crystal, symmetry, system, functional, remark, result, measured
vanadium monoselenide, #187, -, DFT-HSE06, -, density of states within about 0.2 eV of the Fermi level 0.607 states/eV per atom; mean Fermi velocity 4.128 10⁵ m/s, -
RbKTe5 (rubidium potassium telluride), #8, -, DFT-r2SCAN, doubtful, static dielectric constant 22.2, -
tellurium trioxide, #167, under uniaxial strain of +1.6% in the [0001] direction, r2SCAN+D3(BJ), -, "energy relative to the unstrained cell 2.012 meV/atom; uniaxial stress, positive in tension 3.669 GPa", -
Cd4Co, I4/m, +0.75% biaxial strain in the (001) plane, DFT-PBEsol, -, volume 18.2 Å³/atom, -
Mg4OTe3, #160, -, DD-r2SCANH+SOC, -, computed band gap 2.00 eV, -
AlGeP, P3m1, -, DFT (LDA), -, hole mass (harmonic mean over directions) 0.153 m_e, -
BeO, P42/mnm, "+2% uniaxial strain along [110], other dimensions held", HSE06+BSE, -, binding energy of the lowest direct exciton 0.719 eV; energy of the lowest bright exciton 8.333 eV; refractive index at 589 nm with excitons 1.756, "unstrained BeO (hexagonal, P63mc): refractive index 1.72 (at 589 nm); unstrained BeO (wurtzite, P63mc): exciton binding energy 175 meV"
CdSc2O4, P-42m, -, TASK, -, hole mass (harmonic mean over directions) 1.956 m_e, -
BaCaZnBi2 intermetallic, #36, +1.5% biaxial (001) strain at constant perpendicular cell length, DFT-HSE06, -, computed smallest direct gap 0.474 eV, -
Ba2Pb2As2O, I4/mmm, on the lattice of Ba2Ca2As2O, DFT-PBEsol, without LO-TO splitting, highest zone-center phonon frequency 230 cm-1, -
CaYCdAg, F-43m, -, TPSS, -, volume 25.3 Å³/atom, -
AgAuBi2O4 (silver gold bismuth oxide), #12, -, SevenNet-0 (machine-learned potential), -, volume 18.7 Å³/atom, -
Ca3MgCu2 intermetallic, #123, under biaxial strain of +0.5% in the (100) plane, PET-OMat-S (machine-learned potential), -, lowest optical phonon at the zone centre (negative if imaginary) 66.53 cm⁻¹, -
ordered InP0.6As0.4, #5, -, DFT-r2SCAN, doubtful, static dielectric constant 13.9, -
La3YSc2Se3S3, #8, -, BEEF-vdW, -, density of states within about 0.4 eV of the Fermi level 0.570 states/eV per atom, -
Hf3ZrO8, P-43m, -, DD-r2SCANH, -, computed smallest direct gap 6.588 eV, -
Ra2ZrTiO6, Fm-3m, -, DFT-PBEsol, -, bulk modulus 168 GPa, -
hexagonal MnCoGe, P63/mmc, +0.8% biaxial strain in the (10-10) plane, DFT-HSE06, -, volume 13.4 Å³/atom, -
Ag2BaGeCl6, #146, -, B3PW91, -, computed smallest direct gap 4.610 eV, -
Ca2GeO4, Pbam, -, vdW-DF-cx, -, volume 12.0 Å³/atom, "Ca2GeO4 (Pnma): volume 14.46 Å³/atom (295 K, diffraction)"
CsRbNaP (cesium rubidium sodium phosphide), #186, -, DFT (LDA), -, volume 32.7 Å³/atom, -
ordered MgSiP0.5Sb1.5, #5, -, LAK, doubtful: it includes the strain energy of another functional's geometry, formation energy -0.15 eV/atom, -
MgCuP (magnesium copper phosphide), #129, -, DFT-PBEsol, -, elastic Debye temperature 449.9 K, -
SnHg4Se5 (tin mercury selenide), #82, -, DFT-PBEsol, -, mean electron effective mass 0.54 m_e, -